Formula	Symmetry	Case	measured	Theory	Remark	Result
SrMg2Bi2	P-3m1	-	-	Boltzmann equation in r2SCAN+rVV10	-	share of the lattice thermal conductivity that is tunnelling between modes at 300 K by the Boltzmann equation in r2SCAN 0.74 %; ratio of the lattice thermal conductivity in r2SCAN with dispersion forces at 300 K in the best direction to that in the worst 1.02; lattice thermal conductivity in r2SCAN with dispersion forces at 300 K in the worst direction 5.58 W/(m K); mean width of the phonons, as a share of their frequency, in r2SCAN with dispersion forces at 300 K 0.9 %; mean lattice thermal conductivity at 300 K by the Boltzmann equation in r2SCAN 5.67 W/(m K)
BiInTe2	R-3m	(0001) surface	-	r2SCAN+rVV10	-	surface energy 0.3 J/m2
NdGaO3	Pnma	-	thermal conductivity 6.8 W/(m K) (295 K, dc heated bar), thermal conductivity 5.9 W/(m K) (295 K, dc heated bar)	HSE06	-	lattice thermal conductivity along a at 300 K by the Boltzmann equation in HSE06 5.21 W/(m K); lattice thermal conductivity along b at 300 K by the Boltzmann equation in HSE06 6.76 W/(m K); lattice thermal conductivity along c at 300 K by the Boltzmann equation in HSE06 6.89 W/(m K); free path beyond which half of the heat is carried at 300 K by the Boltzmann equation in HSE06 48.5 nm; mean lattice thermal conductivity with one isotope of each element at 300 K by the Boltzmann equation in HSE06 6.36 W/(m K); share of the heat-carrying phonons' scattering that is by four-phonon collisions at 300 K by the Boltzmann equation in HSE06 5.3 %
MgCoNi	Amm2	-	-	r²SCAN	-	largest atomic moment 1.86 μB; magnetisation 0.59 T; size of the spin polarisation at Fermi level 42 %; lead of parallel spins over the best other order 20 meV per magnetic atom
CeAuAl4Ge2	R-3m	-	-	r²SCAN	the magnetic order is undecided	largest atomic moment 1.04 μB; magnetisation 0.00 T; size of the spin polarisation at Fermi level 66 %
Ruddlesden-Popper Ba2SnO4	I4/mmm	temperature: 300, mass of: Ba, mass: 87.6	-	Boltzmann equation in r2SCAN, with Ba's mass set to 87.6	-	mean lattice thermal conductivity at 300 K by the Boltzmann equation in r2SCAN, with one element's mass changed 6.77 W/(m K); lattice thermal conductivity in its best direction at 300 K by the Boltzmann equation in r2SCAN, with one element's mass changed 7.47 W/(m K); lattice thermal conductivity in its worst direction at 300 K by the Boltzmann equation in r2SCAN, with one element's mass changed 5.36 W/(m K); ratio of the best direction's lattice thermal conductivity to the worst's at 300 K by the Boltzmann equation in r2SCAN, with one element's mass changed 1.39; mean lattice thermal conductivity with one isotope of each element at 300 K by the Boltzmann equation in r2SCAN, with one element's mass changed 6.80 W/(m K); mean width of the phonons, as a share of their frequency, at 300 K by the Boltzmann equation in r2SCAN, with one element's mass changed 2.06 %
SrRh2O4	Pnma	-	-	r²SCAN	-	energy of formation -1.6 eV/atom
stannite-type CuZn2GaS4	-	-	-	TASK	-	theoretical excess of the least direct gap over the band gap in TASK 0.00 eV
Al5P3Se3	Pmm2	-	-	HSE06	-	net moment 0.0 μB/atom
CuMg2AlSe4	Pmn21	-	-	HSE06	-	theoretical band gap 2.8 eV
Ti3GeN	Cmcm	-	-	r²SCAN	-	resistivity at 300 K of a square wire 8 nm wide in r2SCAN, with any correction for spin-orbit coupling 23.0 μΩ cm; Drude lifetime of the electrons at 300 K in r2SCAN, with any correction for spin-orbit coupling 15.0 fs; phonon-limited resistivity at 77 K by Ziman's formula in r2SCAN, with any correction for spin-orbit coupling 2.61 μΩ cm; plasma energy in r2SCAN, with any correction for spin-orbit coupling 3.26 eV; rise of the phonon-limited resistivity with temperature at 300 K 0.415 % per K; ratio of the highest to the lowest resistivity by direction in r2SCAN, with any correction for spin-orbit coupling 4.32
SrTi5O11	Pnma	-	-	r²SCAN	-	net moment 0.0 μB/atom
Ag2BeSiS4	I-4	-	-	r²SCAN	-	lattice thermal conductivity along a at 300 K by the Boltzmann equation in r2SCAN 1.50 W/(m K); lattice thermal conductivity along b at 300 K by the Boltzmann equation in r2SCAN 1.50 W/(m K); lattice thermal conductivity along c at 300 K by the Boltzmann equation in r2SCAN 1.21 W/(m K); free path beyond which half of the heat is carried at 300 K by the Boltzmann equation in r2SCAN 8.5 nm; mean lattice thermal conductivity with one isotope of each element at 300 K by the Boltzmann equation in r2SCAN 1.41 W/(m K); share of the heat-carrying phonons' scattering that is by four-phonon collisions at 300 K by the Boltzmann equation in r2SCAN 29.3 %
ordered Cd0.2Zn0.8O	P3m1	-	-	r²SCAN	-	net moment 0.0 μB/atom
Ba5Y8Mn4O21	I4/m	-	-	r2SCAN+U	-	bulk modulus 124 GPa
brannerite-type CuV2O6	C2/m	-	-	HSE06	-	theoretical least direct gap 3.33 eV
Mg2In2Se5	P-3m1	-	-	HSE06	-	theoretical band gap 1.4 eV
Sr2Cu(PO4)2	C2/m	-	-	r2SCAN+U	-	energy of formation -2.8 eV/atom
Sc2GeTe4	C2/m	-	-	HSE06	-	theoretical least direct gap 1.24 eV
SrSi2O5	Cmce	-	-	DD-r2SCANH with spin-orbit coupling	-	excess of the least direct gap over the band gap by DD-r2SCANH 0.00 eV
La4Mn3RuSi4	P-4m2	-	-	r2SCAN+rVV10	-	energy of formation -0.6 eV/atom
(11-20)-oriented ordered CdSe0.5S0.5 surface	R3m	-	-	r²SCAN	-	surface energy 0.4 J/m2
Cu2Ga2TeSe3	C2	-	-	r²SCAN	-	shear modulus 31 GPa; Young's modulus 80 GPa
HgIn6Te4	P-1	(-111) surface	-	r2SCAN+rVV10	-	surface energy 0.4 J/m2